DFT results

VBO3 [P-1] | PBE | maximum on-site magnetic moment: 1.11 μB | magnetic polarization J: 0.00 T | lowest energy among non-FM spin configurations, referenced to FM: -67.7 meV per magnetic atom [observed: VBO3 (R-3c): net moment 0.362 μB/atom (from static magnetisation)]
Ta3CoB2 [Amm2] | r2SCAN | maximum on-site magnetic moment: 1.70 μB | magnetic polarization J: 0.00 T | magnitude of the spin polarization at the Fermi level: 0.0 % | lowest energy among non-FM spin configurations, referenced to FM: -12 meV per magnetic atom
thallium vanadium fluoride (TlV₂F₇) [P1̄] | r2SCAN+rVV10 | maximum on-site magnetic moment: 1.61 μB | magnetic polarization J: 0.00 T | lowest energy among non-FM spin configurations, referenced to FM: -7 meV per magnetic atom
calcium iron technetium oxide (Ca₂FeTcO₆) [P2₁/c] | r2SCAN | maximum on-site magnetic moment: 3.80 μB | magnetic polarization J: 0.31 T | magnitude of the spin polarization at the Fermi level: 100 %